Within DFT (PBE), hexagonal CuPb$_3$Zr$_5$ (P6$_3$/mcm) (-1% equibiaxial strain in (0001)) is found to have a calculated band gap of 0.00 eV. Within DFT (PBE), h-BN (P63/mmc) is found to have a calculated band gap of 3.56 eV. Experiment gives it a band gap of 6.4 eV (hexagonal, approximate). cubic Cl$_6$Cs$_2$CuLa (Fm$\bar{3}$m) (under 2 GPa pressure) was studied in HSE06 hybrid DFT, where its calculated band gap equals 4.07 eV. Within rev-vdW-DF2, monoclinic Ge$_3$O$_8$Pb$_5$ (Cm) (-3% (010) biaxial strain, out-of-plane dimension fixed) is found to have a calculated band gap of 0.69 eV. orthorhombic germanium(IV) oxide (GeO$_2$) (Pccn) was studied in HSE06@PBE, where its calculated band gap equals 5.20 eV. Experimentally, GeO2 (rutile, P42/mnm) has a band gap of 4.6 eV (single crystal, spectroscopic ellipsometry). Within DFT-LDA, hexagonal AlBHf$_6$Sb (P$\bar{6}$) is found to have a calculated band gap of 0.00 eV. Within PBE0, wurtzite indium mononitride (-2.25% equibiaxial strain in (0001)) is found to have a calculated band gap of 1.41 eV. Experiment gives unstrained InN (wurtzite, P63mc) a band gap of 0.7 eV (298 K, approximate). Within r2SCAN meta-GGA, monoclinic MoSeTe (Pm) is found to have a calculated band gap of 0.76 eV. Within rev-vdW-DF2, hexagonal MoSe$_2$TaTe$_2$ (P$\bar{6}$m2) (+3.6% equibiaxial strain in (0001)) is found to have a calculated band gap of 0.00 eV. trigonal ordered Cd$_{0.5}$Mg$_{0.5}$Te (P3m1) was studied in GW (G₀W₀@PBEsol), where its calculated band gap equals 2.18 eV. trigonal MgS$_2$SeZn$_2$ (P3m1) was studied in HSE06@PBE, where its calculated band gap equals 2.86 eV. Within vdW-DF-cx, TiZr2O6 (P-3m1) is found to have a calculated band gap of 1.91 eV. Within HSE06 hybrid DFT, cubic SrTiO3 (Pm-3m) (+1.5% biaxial strain in the (001) plane) is found to have a calculated band gap of 3.24 eV. In experiments on unstrained SrTiO3 (Pm-3m), the band gap is 3.2 eV (bulk). Within DFT (PBE), tetragonal AgAl$_3$FeNi$_3$ (P4mm) is found to have a calculated band gap of 0.00 eV. cubic Ba$_2$BiS$_6$Sb (Fm$\bar{3}$m) was studied in DFT (PBE), where its calculated band gap equals 0.00 eV. orthorhombic Hf$_2$LaNaO$_6$ (Amm2) (under 6 GPa pressure) was studied in HSE06@PBE, where its calculated band gap equals 5.59 eV. altaite (lead monotelluride) (ε_[001] = +1.2%, uniaxial) was studied in PBE0@PBE, where its calculated band gap equals 1.60 eV. Experiment gives unstrained PbTe (Fm-3m) a band gap of 0.29 eV (bulk). Within HSE06 hybrid DFT, AuVO2 (R-3m) is found to have a calculated band gap of 0.00 eV. orthorhombic Ge$_2$N$_2$O (Cmc2$_1$) (uniaxial ε_[001] = +2.4%, ε$_⊥$ = 0) was studied in HSE06@PBE, where its calculated band gap equals 3.78 eV. Within HSE06@PBE, hexagonal bismuth tellurium chloride (BiTeCl) (P6$_3$mc) (+4.5% (0001) biaxial strain, out-of-plane dimension fixed) is found to have a calculated band gap of 1.50 eV. In the lab, BiTeCl (P63mc) shows a band gap of 0.77 eV (an absorption edge that doping may raise slightly, at 5 K, by infrared transmission, on thin flakes). hexagonal molybdenum(IV) telluride (ε_[1$\bar{1}$00] = +3.6%, uniaxial) was studied in vdW-DF-cx, where its calculated band gap equals 0.54 eV. When unstrained MoTe2 (2H, P63/mmc) is measured, the band gap is 1.0 eV. Within r2SCAN+rVV10, TiSSe (P63mc) (on the lattice of MoSSe) is found to have a calculated band gap of 0.00 eV. Within DFT-LDA, spinel manganous ferrite is found to have a calculated band gap of 0.00 eV. When MnFe2O4 (Fd-3m) is measured, the band gap is 1.5 eV (nanostructure, 6 nm, diffuse reflectance). Within HSE06@PBE, orthorhombic silicon(IV) oxide (SiO$_2$) (C222$_1$) is found to have a calculated band gap of 7.52 eV. Experiment gives SiO2 (amorphous) a band gap of 8.9 eV (approximate).